At the GGA-PBEsol level, ZnAs2 (zinc diarsenide) (I4_122) shows a unit-cell parameter a of 7.564 Å, a lattice parameter c of 4.360 Å, a calculated density of 5.731 g/cm3, an avg. NN distance rNN of 2.471 Å and an average distance between Zn and its 4 nearest neighbours of 2.523 Å. Measurements on ZnAs2 (orthorhombic) find a density of 5.08 g/cm³.
According to GGA-PBEsol, Co3Fe2Ni (Pmm2) has a unit-cell parameter a of 2.466 Å, a length of lattice vector b of 3.484 Å, a lattice parameter c of 7.466 Å, a calculated density of 8.989 g/cm3, an avg. NN distance rNN of 2.460 Å and a shortest interatomic contact of 2.454 Å.
At the GGA-PBEsol level, CuO (copper monoxide) (P4_2/mmc) shows a unit-cell parameter a of 2.891 Å, a lattice parameter c of 5.103 Å, a calculated density of 6.196 g/cm3, an avg. NN distance rNN of 1.928 Å and a shortest interatomic contact of 1.928 Å. When CuO (monoclinic, C2/c) is measured, the density is 6.4 g/cm³ (298 K).
According to GGA-PBEsol, a (001)-oriented slab of Cr (elemental chromium) (~10 Å thick) (remark: doubtful) has a unit-cell parameter a of 2.814 Å, an avg. NN distance rNN of 2.382 Å and a z_max − z_min of the atomic positions of 8.171 Å.
According to r²SCAN, the Li_Cu defect in L12 Au3Cu (1/8 substitution) has a unit-cell parameter a of 4.016 Å, an average distance from the dopant site to its 12 nearest neighbors of 2.843 Å and a change in average atomic volume of 0.113 %.
At the GGA-PBE level, orthorhombic dinickel germanide shows a unit-cell parameter a of 5.159 Å, a length of lattice vector b of 3.838 Å, a lattice parameter c of 7.274 Å, a calculated density of 8.762 g/cm3, an avg. NN distance rNN of 2.393 Å and a shortest interatomic contact of 2.375 Å.
At the GGA-PBEsol level, Ga substituting for Ge in GeSiO4 (P-421m) (1 in 4) shows a unit-cell parameter a of 4.317 Å, a lattice parameter c of 5.608 Å, an average distance from the dopant site to its 6 nearest neighbors of 1.938 Å and a change in average atomic volume of 1.034 %.
At the GGA-PBE level, Ti6TaVC4 (Cm) shows a unit-cell parameter a of 10.49 Å, a length of lattice vector b of 6.045 Å and a lattice parameter c of 6.060 Å.
At the GGA-PBEsol level, the Co_Au defect in Au (gold) (3.7% Co doping) shows a unit-cell parameter a of 4.065 Å, an average distance from the dopant site to its 12 nearest neighbors of 2.830 Å and a change in average atomic volume of -1.224 %.
According to r²SCAN, Ge2SSe3 (C2) has a unit-cell parameter a of 10.97 Å, a length of lattice vector b of 5.948 Å, a lattice parameter c of 5.848 Å and a β (conventional cell) of 121.1 degrees.
At the r²SCAN+D3(BJ) level, Ti2Te2P (R-3m) shows a unit-cell parameter a of 3.627 Å, a lattice parameter c of 28.69 Å, a calculated density of 5.819 g/cm3, an avg. NN distance rNN of 2.591 Å and an average spacing between neighboring layers of 9.565 Å. In experiments on it, a = 3.639, c = 28.488 Å (3R-Ta2CS2 type, hexagonal setting, powder X-ray diffraction).
At the GGA-PBE level, eta2-AlCu shows a unit-cell parameter a of 12.11 Å, a length of lattice vector b of 4.101 Å, a lattice parameter c of 6.927 Å, a calculated density of 5.318 g/cm3, an avg. NN distance rNN of 2.474 Å and a β (conventional cell) of 124.7 degrees. In experiments on AlCu (C2/m), the density is 5.31 g/cm³ (η).
According to GGA-PBEsol, F substituting for O in cubic SrTiO3 (Pm-3m) (1 in 24) has a unit-cell parameter a of 3.898 Å, an average distance from the dopant site to its 2 nearest neighbors of 2.057 Å and a change in average atomic volume of 0.529 %.
According to GGA-PBE, the Fe_Co defect (site 2 of 2) in Co3NiSi8 (Fmmm) (1/6 substitution) has a unit-cell parameter a of 7.596 Å, a length of lattice vector b of 7.587 Å, a lattice parameter c of 10.76 Å, an average distance from the dopant site to its 8 nearest neighbors of 2.314 Å and a change in average atomic volume of 0.179 %.
At the GGA-PBEsol level, tetragonal lanthanum oxide fluoride shows a unit-cell parameter a of 4.035 Å and a lattice parameter c of 5.771 Å. In the lab, it shows a = 4.091, c = 5.852 Å (γ, tetragonal, stabilised by excess fluoride).
According to GGA-PBEsol, rutile iron difluoride has a unit-cell parameter a of 4.650 Å and a lattice parameter c of 3.321 Å. In the lab, it shows a = 4.697, c = 3.309 Å (rutile).
According to GGA-PBEsol, Mn3Ni3AsP2 (P-6) has a unit-cell parameter a of 5.882 Å and a lattice parameter c of 3.424 Å.
According to PBE+D3(BJ), Ga2TeSe (R3m) (-0.5% biaxial strain in the (0001) plane, indexed on the ordered cell) has a unit-cell parameter a of 3.919 Å and a lattice parameter c of 24.39 Å.
According to PBE+D3(BJ), the Cl_S defect in MoSSe (R3m) (6.25% Cl-doped, at a (0001) biaxial strain of -3% (ordered structure's axes)) has a unit-cell parameter a of 3.120 Å, a lattice parameter c of 18.80 Å, an average distance from the dopant site to its 3 nearest neighbors of 2.461 Å and a change in average atomic volume of 0.417 %.
According to r²SCAN, the Pb_Al defect in Ga3AlAs3Sb (Amm2) (1/4 substitution) has a unit-cell parameter a of 4.136 Å, a length of lattice vector b of 8.255 Å, a lattice parameter c of 11.69 Å, an average distance from the dopant site to its 4 nearest neighbors of 2.792 Å and a change in average atomic volume of 2.814 %.
According to GGA-PBEsol, SrSe (strontium monoselenide) (I4/mmm) ((001) biaxial strain, ε∥ = +3%) has a unit-cell parameter a of 4.512 Å and a lattice parameter c of 6.152 Å.
According to GGA-PBEsol, the In_Sn defect in ZnSnSb2 (zinc tin antimonide) (I-42d) (1/8 substitution) has a unit-cell parameter a of 6.258 Å, a lattice parameter c of 12.64 Å, an average distance from the dopant site to its 4 nearest neighbors of 2.805 Å and a change in average atomic volume of -0.489 %.
At the GGA-PBEsol level, the Mg_Sc defect (site 3 of 3) in Sc5AlN6 (P2/m) (10% Mg doping) shows a unit-cell parameter a of 5.408 Å, a length of lattice vector b of 3.112 Å, a lattice parameter c of 7.630 Å, an average distance from the dopant site to its 6 nearest neighbors of 2.266 Å and a change in average atomic volume of -0.439 %.
According to r²SCAN, a substitutional vanadium impurity at the Nb site (next to 6 N) in Nb3CN2 (Amm2) (6.67% V doping) has a unit-cell parameter a of 2.849 Å, a length of lattice vector b of 2.977 Å, a lattice parameter c of 15.45 Å, an average distance from the dopant site to its 6 nearest neighbors of 2.189 Å and a change in average atomic volume of -1.252 %.
At the GGA-PBEsol level, RuPd2NiGe2 (P4/nmm) shows a unit-cell parameter a of 3.645 Å, a lattice parameter c of 12.79 Å, a calculated density of 10.12 g/cm3, an avg. NN distance rNN of 2.432 Å and a shortest interatomic contact of 2.365 Å.
According to GGA-PBE, the C_As defect in GaInAsSb (R3m) (1/7 substitution) has a unit-cell parameter a of 4.277 Å, a lattice parameter c of 21.68 Å, an average distance from the dopant site to its 4 nearest neighbors of 2.139 Å and a change in average atomic volume of -4.864 %.
According to GGA-PBE, the Sn_Al defect (site 3 of 3) in ZrAl3 (zirconium trialuminide) (C2/m) (1/24 substitution) has a unit-cell parameter a of 5.703 Å, a length of lattice vector b of 5.703 Å, a lattice parameter c of 9.167 Å, an average distance from the dopant site to its 12 nearest neighbors of 2.981 Å and a change in average atomic volume of 1.364 %.
According to rev-vdW-DF2, ScGeSbSe4 (Cm) has a unit-cell parameter a of 6.780 Å, a length of lattice vector b of 3.914 Å, a lattice parameter c of 13.30 Å, a calculated density of 5.301 g/cm3, an avg. NN distance rNN of 2.704 Å and an average distance between Se and its 3 nearest neighbours of 2.714 Å.
According to GGA-PBEsol, the Cu_Ni defect (site 2 of 2) in Cs2Ni3P2I2 (Fmm2) (16.7% Cu doping) has a unit-cell parameter a of 6.317 Å, a length of lattice vector b of 14.90 Å, a lattice parameter c of 11.02 Å, an average distance from the dopant site to its 2 nearest neighbors of 2.274 Å and a change in average atomic volume of 1.144 %.
According to GGA-PBE, TiSi2O6 (C222) has a unit-cell parameter a of 5.179 Å, a length of lattice vector b of 9.493 Å and a lattice parameter c of 5.855 Å.
At the PBE+D3(BJ) level, BiSbSe3 (R3m) shows a unit-cell parameter a of 4.083 Å, a lattice parameter c of 28.16 Å, a calculated density of 6.955 g/cm3, an avg. NN distance rNN of 2.865 Å and an average spacing between neighboring layers of 9.386 Å.
According to GGA-PBEsol, TaTi3Si3Ge (Pmm2) (-1.2% biaxial strain in the (001) plane, indexed on the ordered cell) has a unit-cell parameter a of 3.533 Å, a length of lattice vector b of 4.367 Å and a lattice parameter c of 7.607 Å.